DD-r²SCANH with spin-orbit coupling gives RuIn₃ (space group P4₂/mnm) (with r2SCAN cell and atomic positions) a computed band gap of 0.55 eV.

HSE06, corrected for spin-orbit coupling gives SrCd₂Sb₂ (space group P-3m1) a computed band gap of 0.35 eV.

mBJ predicts that chalcopyrite manganese germanium diarsenide (with r2SCAN cell and atomic positions) has a computed band gap of 1.18 eV.

r²SCANh gives chromium(III) oxychloride (space group Pmmn) a computed band gap of 2.88 eV. Experimentally, it has a band gap of 2.8 eV (bulk).

rev-vdW-DF2 predicts that Pr₃Ga₃Ge₂O₁₀S₃ (space group P-62c) (remark: 4f levels left out) has a computed band gap of 2.99 eV.

r²SCAN+rVV10 gives δ-Er2S3 (space group P21/m) (remark: 4f levels left out) a computed band gap of 1.74 eV. Experiment gives it a band gap of 2.58 eV (monoclinic, single crystal).

B3LYP gives indium(I) bromide (space group Cmcm) (remark: it relaxed far from the starting structure) a computed band gap of 3.71 eV. Experimentally, it has a band gap of 2.13 eV (an indirect exciton gap, at 2 K, by wavelength-modulated absorption, on a single crystal).

BEEF-vdW predicts that iron disilicide (space group Cmce) has a computed band gap of 0.72 eV. Measurements on it find a band gap of 0.85 eV (β, direct).

HSE06+D3 predicts that LuCd4O(BO3)3 (space group Cm) has a computed band gap of 3.81 eV.

an optimally tuned hybrid with spin-orbit coupling predicts that Rb₂AgVS₄ (space group Fddd) (geometry: r2SCAN-rVV10) has a computed band gap of 3.17 eV.

DFT (PBEsol) predicts that orthorhombic dicalcium germanide has a computed band gap of 0.22 eV.

B3LYP gives Ba₂BiInSe₅ (space group Cmc2₁) a computed band gap of 2.13 eV. In experiments on it, the optical gap is 1.4 eV (powder, 298 K, diffuse reflectance).

hybrid DFT (HSE06) gives CsCl-type cesium iodide a computed band gap of 4.70 eV. Experimentally, it has a band gap of 6.4 eV (host lattice of activated phosphor).

HSE06, corrected for spin-orbit coupling gives Rb₂In₂(Te₄O₁₀)(TeO₃)₂ (space group P-1) a computed band gap of 4.36 eV.

r²SCAN's gap plus its shift to 300 K, by r²SCAN's harmonic phonons, and in part a learned potential's expansion of a structure that it relaxed and DFT didn't predicts that wurtzite-derived zinc silicon nitride (with r2SCAN cell and atomic positions) has a computed band gap of 3.40 eV.

optB88-vdW gives potassium sulphate (space group Pnma) a computed band gap of 5.55 eV.

hybrid DFT (HSE06) gives orthorhombic germanium monosulfide (space group Pnma) (geometry: r2SCAN-rVV10) a computed band gap of 1.69 eV. When it is measured, the band gap is 1.77 eV (298 K).

G0W0@PBE gives orthorhombic tin monoselenide (space group Pnma) (geometry: r2SCAN-rVV10) a computed band gap of 1.08 eV. In experiments on SnSe (Pnma), the band gap is 0.9 eV (orthorhombic).

PBE0 gives iron pyroborate (space group P-1) (r2SCAN+U relaxed structure) a computed band gap of 4.28 eV. Measurements on it find a band gap of 3.6 eV (absorption edge from diffuse reflectance).

MS2 gives terbium manganite (space group Pnma) (remark: 4f levels left out) a computed band gap of 1.20 eV. When it is measured, the smallest direct gap is 1.7 eV (single crystal, 295 K, ellipsometry).

r²SCAN+D4 predicts that CsTmZnTe3 (space group Cmcm) (remark: 4f levels left out) has a computed band gap of 1.76 eV.

PBE0 predicts that dithallium tritelluride (space group Cc) has a computed band gap of 1.53 eV. As measured, Tl2Te3 (C2/c) has a band gap of 0.7 eV.

r²SCANh gives O'3-sodium nickel oxide (space group C2/m) a computed band gap of 1.71 eV.

HSEsol gives lithium fluoride (space group Fm-3m) a computed band gap of 11.71 eV. Experiment gives it a band gap of 13.6 eV (direct).